* B3In2N5 [Fmm2, no. 42], at 0.5 GPa: vdW-DF-cx computed Eg 1.5 eV
* rock salt BN: r²SCAN+rVV10 computed Eg 1.4 eV; vs measured: BN (hexagonal layered, P63/mmc): band gap = 6.08 eV (two-photon excitation spectroscopy)
* MoSe6Te2W3 [Pm, no. 6]: HSEsol computed Eg 1.3 eV
* Al4AsPSb2 [Pm, no. 6]: PBEsol+D3(BJ) computed Eg 0.6 eV
* O10Ta3V [Pm, no. 6], +3% biaxial strain in the (001) plane: r2SCAN computed Eg 1.8 eV
* Cu2TiW [P4mm, no. 99]: r2SCAN computed Eg 0.0 eV
* Li2NbO6Ta [R3, no. 146], at 6 GPa: PBE0 computed Eg 5.8 eV
* h-ScN [P63/mmc]: r2SCAN computed Eg 0.8 eV; vs measured: ScN (Fm-3m): band gap = 0.9 eV
* Cu2PS2Sc [I4/mmm, no. 139], -2% uniaxial strain along [100]: optB86b-vdW computed Eg 0.0 eV
* Al2B2N3Sb [P3m1], at 20 GPa: PBEsol computed Eg 0.0 eV
* LiAgGeS3 [P21], +2% biaxial strain in the (001) plane: HSE03 computed Eg 2.2 eV
* Ba2O6SnZr [Fm-3m, no. 225]: HSE06@PBE computed Eg 5.5 eV; vs measured: BaZr0.5Sn0.5O3 (alloy, Pm-3m): band gap = 4.2 eV (UV-vis diffuse reflectance at room temperature)
* Bi2Sn3 [Pn-3m, no. 224], at 2 GPa: PBEsol computed Eg 0.0 eV
* Cd2S3SeZn2 [P3m1, no. 156], +1.5% uniaxial strain along [0001], other dimensions held: HSE06@PBE computed Eg 2.1 eV
* TiIrO4 [P21/c], -1.5% uniaxial strain along [001]: PBE computed Eg 0.0 eV
* rock salt SeSr, +2.4% uniaxial strain along [001]: PBE+D3(BJ) computed Eg 2.2 eV; vs measured: unstrained SeSr (NaCl type, Fm-3m): optical gap = 3.73 eV (300 K, absorption edge)
* MoS6W2 [Cm, no. 8], +2.4% biaxial strain in the (001) plane: GFN1-xTB (tight binding) computed Eg 1.4 eV
* AgCuLa2Si2 [P-6m2, no. 187], +1.6% uniaxial strain along [0001], other dimensions held: PBEsol computed Eg 0.0 eV
* ReO3-type O3W: GW (G₀W₀@PBE) computed Eg 1.1 eV; vs measured: O3W (P21/c): band gap = 2.6 eV (bulk)
* AlIn5P6 [P-4m2, no. 115]: LAK computed Eg 1.7 eV
* CrPSe4, atomically thin sheet, +6% biaxial strain in its plane: HSE06 computed Eg 1.3 eV
* GeMgO4Zn [I2_12_12_1, no. 24]: PBE computed Eg 2.5 eV
* klockmannite CuSe [P63/mmc], at 6 GPa: SCAN computed Eg 0.0 eV
* PbSi2 [C2/m, no. 12]: LDA computed Eg 0.0 eV